Dy3Ni6Si2 (Im-3m): theory against experiment

Lattice constant a. Calculations give 8.754 Å with DFT (PBE). In the lab it is 8.764 Å (X-ray powder diffraction).